Calculated properties

Formula	Space group	Functional	Theoretical energy band gap [eV]	measured
Th2Pt2Au2InSn	P-3m1	PBEsol	0.00	-
ZnSiAs2 (zinc silicon diarsenide)	Pna21	G0W0 with spin-orbit coupling	1.81	ZnSiAs2 (chalcopyrite, I-42d): band gap = 1.7 eV (298 K)
Cs2ZnSnTe4	Fddd	HSE06	1.71	-
SiO2 (silicon dioxide)	C2/m	HSE06	7.65	SiO2 (amorphous, fused silica): band gap = 9.0 eV (298 K)
Cd2Si3Se7S	Cm	HSE06	2.88	-
Sc3SnB	Pm-3m	r2SCAN	0.00	-
Zn4BiSb7	P21	HSE06	1.24	-
ScV2MoC3H	C2/m	r2SCAN	0.00	-
ordered Cd0.2Zn0.8S	R3m	HSE06	2.72	Cd0.2Zn0.8S (alloy, F-43m): band gap = 3.25 eV (film, 190 nm, optical absorption)
ScVB4	P6/mmm	r2SCAN	0.00	-
InGaAsP	I212121	HSE06	1.33	-
Lu2ZrS5	C2/c	HSE06	2.24	-
Ge3SiS8	I-4	DD-RSH-CAM with spin-orbit coupling	4.01	-
Na3CrF6 (trisodium hexafluorochromate)	R-3	HSE06	6.02	-
LiAlP2Se6	P-31c	HSE06+D3	2.85	-
alpha-germanium(IV) nitride	-	evGW0	4.29	-
ordered MgTe0.8S0.2	I-4m2	G0W0 with spin-orbit coupling	3.68	-
Zn3Al2As4	I-42m	HSE06	0.18	-
Na2PO3	C2/m	HSE06	6.20	-
SrSb2Te8Se2	C2221	HSE06	0.96	-
Pt3B8S14	P-3	HSE06	1.86	-
Cs2WO4	Pnma	HSE06	6.40	-
Ba2In4AsP3	P3m1	HSE06	0.62	-
AgIrS2	R-3m	evGW0	1.64	-